CrMnSr2O6 (No. 2); DFT-r2SCAN; formation energy from the elements -2.6 eV/atom
Zr4Li5N7 (No. 160); DFT-r2SCAN; average volume per atom 11 Å³ per atom
FeCo3Se8 (No. 148), j: 0.4, double counting: fixed, kelvin: 600; PBEsol+DMFT at 600 K with J = 0.4 eV and a fixed double counting; proportion of states on the magnetic ions at the poorer edge of the DMFT band gap, defined as 0 if the gap is absent or set by a broad band 0.0 %
ZnMn3 (No. 223); DFT-PBE; magnetic moment 0.0 μ_B/atom
Al7Ca4Sr3 (No. 166); DFT-r2SCAN; formation energy from the elements -0.2 eV/atom
Rb3(OH)3·2H2O (Pm); r2SCAN+rVV10; calculated bandgap energy 4.3 eV
SmRbSe2 (No. 166); DFT-PBE; average volume per atom 32 Å³ per atom; vs measured: volume 31.26 Å³/atom (153 K, diffraction)
Zn4RbP3 (No. 123); r2SCANh; formation energy from the elements -0.4 eV/atom
sodium borohydride (NaBH4) (No. 186); DFT-PBE; average volume per atom 10 Å³ per atom
calcium iridate (CaIrO3) (No. 63); DFT-PBE; average volume per atom 12 Å³ per atom; vs measured: volume 11.30 Å³/atom (100 K, diffraction)
RbCr2H5S (Amm2); DFT-r2SCAN; average volume per atom 17 Å³ per atom
VKBr3 (No. 194); r2SCAN+U; maximum local moment m_max 2.55 μB; volume magnetization μ_0M 0.00 T; energy change from FM to the most stable non-FM ordering -85 meV per magnetic atom